formula	symmetry	case	functional	atomic volume [A^3/atom]	expt.
IrBiS	Pmn21, no. 31	-	LDA	19.9	-
KSrHfBiO6	F-43m, no. 216	-	PET-OMat-S+D3(BJ) (machine-learned potential)	14.4	-
beta-quartz germanium oxide	P6222, no. 180	at 4 GPa	rigid-ion Morse (force field)	16.5	GeO2 (P42/mnm) at ambient pressure: volume 9.21 Å³/atom (diffraction)
AlBNP	P3m1	-	MACE-MPA-0 (machine-learned potential)	11.7	-
In4O4SeS	P-6m2	-0.5% biaxial strain in the (0001) plane	LDA	14.8	-
Mo4S4SeTe3	P3m1	-	MACE-MPA-0+D3(BJ) (machine-learned potential)	20.2	-
Lu2CdSe4	Fd-3m	+1% biaxial strain in the (110) plane	GGA-PBEsol	27.1	-
Al2PBi	P3m1, no. 156	-	GGA-PBEsol	25.7	-
fcc cobalt metal	-	at 5 GPa	EAM (force field)	10.9	Co (Fm-3m) at ambient pressure: volume 11.13 Å³/atom (diffraction)
Ga3AlAs4	P3m1	at 3 GPa	GGA-PBE	22.9	-
HfNbTi2Si4	Pmm2	at 6 GPa	GGA-PBE	15.1	-
PbGeSi4N8	Pm	-	GFN1-xTB (tight binding)	12.7	-
Ca2Sb	I4/mmm	-	GGA-PBE	32.0	Ca2Sb (I4mm): volume 30.04 Å³/atom (diffraction)
cubic perovskite potassium trifluoromagnesate	Pm-3m, no. 221	-	GGA-PBEsol	12.7	volume 12.70 Å³/atom (diffraction)
ordered Cs0.75Rb0.25Cl	Cmmm, no. 65	(001) plane strained biaxially by +2%	PET-OMat-S (machine-learned potential)	37.3	-
PbTiO3	Amm2	-	LDA	11.9	PbTiO3 (P4mm): volume 12.66 Å³/atom (90 K, diffraction)